F2Ir2SeTe [P3m1], 2 + 2 superlattice by PET-MAD-S 1.6+D3(BJ) (machine-learned potential) → volume 18 Å³/atom
BaGaPtSn2 [I4mm] by HSE → volume 25 Å³/atom
NbTiMoCo [P4mm] by PET-OMat-S (machine-learned potential) → volume 15 Å³/atom
HgSeTe2Zn2 [C222] by r²SCAN → volume 26 Å³/atom
Ag3Ca2Ga [R-3m] by GGA-PBEsol → volume 21 Å³/atom
Cu3Ni3Ti4 [Cmmm], 1 + 1 superlattice by GGA-PBEsol → volume 13 Å³/atom
L21 AlCo2Fe by GGA-PBEsol → volume 11 Å³/atom
AgCdNaSSe [P3m1], 1 + 1 superlattice by AM05 → volume 22 Å³/atom
GeNSr [P4/nmm] by MACE-MPA-0 (machine-learned potential) → volume 19 Å³/atom
GeMg2O6Si [C2/m], 1 + 1 superlattice by GGA-PBEsol → volume 9 Å³/atom
LiNbFePb [F-43m] by SevenNet-0+D3(BJ) (machine-learned potential) → volume 15 Å³/atom
Mn2B [I4/mcm] by GGA-PBEsol → volume 9 Å³/atom; vs experiment: volume 9.29 Å³/atom (diffraction)
WZ InP by r²SCAN → volume 26 Å³/atom; vs experiment: InP (F-43m): volume 25.27 Å³/atom (diffraction)
rock-salt InSe [Fm-3m] by MS-B86bl → volume 25 Å³/atom
AlInNTi2 [P2/c], 2 + 2 superlattice by r²SCAN → volume 15 Å³/atom
GaIrRuTi [F-43m], 1 + 1 superlattice by GGA-PBEsol → volume 14 Å³/atom
Nb2Ir3Ru3 [P-3m1], 2 + 2 superlattice by MACE-MPA-0 (machine-learned potential) → volume 15 Å³/atom
MnNiZr8 [C2/m], 2 + 2 superlattice by r²SCAN → volume 21 Å³/atom
wurtzite CdSe [P63mc] by PET-OMAD-S (machine-learned potential) → volume 28 Å³/atom; vs experiment: volume 28.05 Å³/atom (diffraction)
Au2V [Immm] by r²SCAN (remark: doubtful: it relaxed to a cell whose proportions differ from the given one's by over 8%) → volume 17 Å³/atom; vs experiment: Au2V (Cmcm): volume 15.93 Å³/atom (diffraction)
As2MnP2Ru [P2], 2 + 2 superlattice by r²SCAN → volume 16 Å³/atom
FeMnTa [Imma] by r²SCAN → volume 13 Å³/atom
AgTi [Pmma] by HSE → volume 17 Å³/atom; vs experiment: AgTi (P4/mmm): volume 17.17 Å³/atom (diffraction)
TaTiSi [P4/nbm], 2 + 2 superlattice by r2SCAN+SOC → volume 16 Å³/atom